Calculated properties

Task: estimate the DFT-PBE result for wurtzite CuCl (+1.6% uniaxial strain along [1-100]).
Answer: V/N 20.0 Å³ per atom
In experiments on unstrained CuCl (P63mc), the volume is 21.25 Å³/atom (diffraction).

Task: estimate the PET-OMat-S (machine-learned potential) result for spinel TiCo2O4 in Fd-3m, cubic.
Answer: V/N 10.9 Å³ per atom

Task: estimate the DFT-PBEsol result for Zn2HgCdTe4 in P3m1, trigonal.
Answer: V/N 30.9 Å³ per atom

Task: estimate the CHGNet 0.3.0 (machine-learned potential) result for InCd2SbO2 in I4/mmm, tetragonal (at 2.5 GPa).
Answer: V/N 19.4 Å³ per atom

Q: What does DFT-r2SCAN give for rock-salt CsF in Fm-3m, cubic?
A: The V/N is 27.2 Å³ per atom.
Measurements on it find a volume of 27.11 Å³/atom (diffraction).

Task: estimate the EAM (force field) result for AgPb in Pm-3m.
Answer: V/N 23.1 Å³ per atom

Task: estimate the DFT (LDA) result for MgZn3S4 in R3m.
Answer: V/N 19.6 Å³ per atom

Q: What does DFT-PBEsol give for TaGe2Sb in R3m?
A: The V/N is 20.2 Å³ per atom.

Task: estimate the PET-OMat-S (machine-learned potential) result for Ni4CoSi10 in I4/mmm, tetragonal (+1% biaxial strain in the (001) plane).
Answer: V/N 13.2 Å³ per atom

Q: What does DFT-PBEsol give for SnRu2PbO6 in P4/mmm, tetragonal?
A: The V/N is 12.1 Å³ per atom.

Task: estimate the DFT-PBE result for Li5PS4Cl2 in Amm2, orthorhombic.
Answer: V/N 19.0 Å³ per atom

Task: estimate the PBE+D3(BJ) result for ScB5P6 in Amm2, orthorhombic.
Answer: V/N 15.5 Å³ per atom